* CdSiO<sub>3</sub> (No. 12), (1 0 0)-oriented surface, d<sub>slab</sub> = 20.2 Å: LDA ionization energy 7.40 eV
* SnO2 (P3121), (0001) surface, 6.3 Å film: HSE06@PBE ionization energy 9.20 eV [experimental value: SnO2 (rutile, P42/mnm): ionisation energy = 8.5 eV]
* ordered W<sub>0.5</sub>Mo<sub>0.5</sub>Te<sub>2</sub> (No. 8), two-dimensional (2D) nanosheet, 3 layers thick: LDA (remark: doubtful) ionization energy 4.93 eV
* ordered Ga<sub>0.75</sub>Al<sub>0.25</sub>As (No. 156), (11-20)-oriented surface, d<sub>slab</sub> = 10.0 Å: PBEsol ionization energy 5.22 eV
* ordered Na<sub>2</sub>S<sub>0.5</sub>Se<sub>0.5</sub> (No. 123), (1 0 1)-oriented surface, d<sub>slab</sub> = 11.5 Å: PBE+D3(BJ) ionization energy 3.99 eV
* zinc-blende BP (F-43m), (110) surface, 12.8 Å film: PBEsol+D3 ionization energy 5.51 eV
* In<sub>2</sub>NP (No. 156), (11-20)-oriented surface, d<sub>slab</sub> = 3.8 Å: PBE ionization energy 5.24 eV
* AlGa<sub>2</sub>As<sub>3</sub> (No. 44), (1 0 0)-oriented surface, d<sub>slab</sub> = 10.2 Å: RPBE ionization energy 4.99 eV
* Sn3S2Se4 (Cm), sheet, 2 layers: r2SCAN (remark: doubtful) ionization energy 6.18 eV
* wurtzite GaP (P63mc), (11-20) surface, 3.8 Å film: LDA ionization energy 5.99 eV [experimental value: GaP (F-43m): ionisation energy = 5.86 eV]
* PbCaTe<sub>2</sub> (No. 166), (11-20)-oriented surface, d<sub>slab</sub> = 9.0 Å: TPSS ionization energy 4.67 eV
* c-BN, (1 1 0)-oriented surface, d<sub>slab</sub> = 3.8 Å: PBE ionization energy 6.23 eV